crystal, symmetry, system, method, remark, result, measured
ScTlTe2, P4/mmm, -, PET-OMat-S (machine-learned potential), -, E_form -0.43 eV per atom, -
PtNi, Pm-3m, in the NiAl lattice, EAM (force field), -, elastic stiffness coefficient c11 90.67 GPa; elastic stiffness coefficient c12 130.8 GPa; elastic stiffness coefficient c44 57.52 GPa, -
Ta2S5, Pmm2, -, PBEsol, -, average volume per atom 22.0 A^3/atom, -
WSe2, -, 2D slab, PBEsol+SOC, -, EA 3.69 eV, -
Zn6S5Te, Cm, -, PBE, -, m_e* 0.15 m_0, -
rock-salt ZnO, Fm-3m, -, r2SCAN, -, calculated bandgap energy 1.33 eV, "ZnO (adamantine, P63mc): band gap 3.3 eV (300 K)"
SnCd3S2Te2, P4/mmm, pressure: 0.5 GPa, LDA, -, DOS within ~0.2 eV of E_F 0.215 states/eV per atom, -
ordered Hf0.75Zr0.25N, Imm2, -, PBEsol, -, DOS within ~0.2 eV of E_F 0.246 states/eV per atom, -
TaMoN, P4/nmm, +0.8% uniaxial strain along [100], PBE, -, average volume per atom 12.6 A^3/atom, unstrained TaMoN (P4/nmm): volume 12.34 Å³/atom (diffraction)
Ir2Sr3O7, C2/m, -, PBEsol, doubtful, lattice parameter b 5.634 Å, -
NbW2, I4/mmm, "+1.6% biaxial strain in the (001) plane, other dimensions held", PBEsol, -, DOS within ~0.2 eV of E_F 0.432 states/eV per atom, -
Zn2PbN2, P2/m, -, PBEsol, -, E_form 0.50 eV per atom, -
Cd3S2Se, Cm, "biaxial ε_∥ = -0.75%, (100) plane", MACE-MPA-0 (machine-learned potential), -, average volume per atom 27.4 A^3/atom, -
Co3TlN, Pm-3m, no spin, PBEsol, -, average volume per atom 11.1 A^3/atom, -
ordered PtPdGe0.5Si1.5, Pm, pressure: 20 GPa, PBEsol, -, average volume per atom 13.8 A^3/atom, -
ordered W0.5Mo0.5Te2, Pm, +4.5% shear deformation between [010] and [001], LDA, -, DOS within ~0.4 eV of E_F 0.339 states/eV per atom, -
WRe, Cmmm, +1% biaxial strain in the (100) plane, r2SCAN, -, calculated bandgap energy 0.00 eV, -
NiV2P3, C2/m, -, PBE, -, E_form -0.68 eV per atom, -
ordered CdS0.25Se0.25Te0.5, R3m, "biaxial ε_∥ = +1.5%, (0001) plane", Stillinger-Weber (force field), -, average volume per atom 30.5 A^3/atom, -
Al5InN6, Cm, -, r2SCAN, -, unit cell dimension a 11.63 Å; lattice parameter b 3.166 Å; unit cell dimension c 7.533 Å; mass per unit volume 4.133 g/cm³; nearest-neighbor distance averaged over all atoms 1.904 Å; conventional-cell β 104.8 deg, -
NiPtCoMn, Pmmm, -, PBE, -, E_form -0.13 eV per atom, -
PbRuP2, R3m, at 2 GPa, PBEsol, -, DOS within ~0.2 eV of E_F 0.642 states/eV per atom; Fermi-surface average of v_F 4.645 10⁵ m/s, -
CaH2O2, P-3m1, "biaxial ε_∥ = +1.5%, (0001) plane", PBE+D3(BJ), -, "directional harmonic mean hole mass ⟨1/m_h*⟩⁻¹ 1.270 m_0; strain energy E_s 1.549 meV atom⁻¹; average in-plane normal stress (+ tensile, − compressive) 1.900 GPa", -
Ag2CuBi, P3m1, -, PBE, -, calculated bandgap energy 0.00 eV, -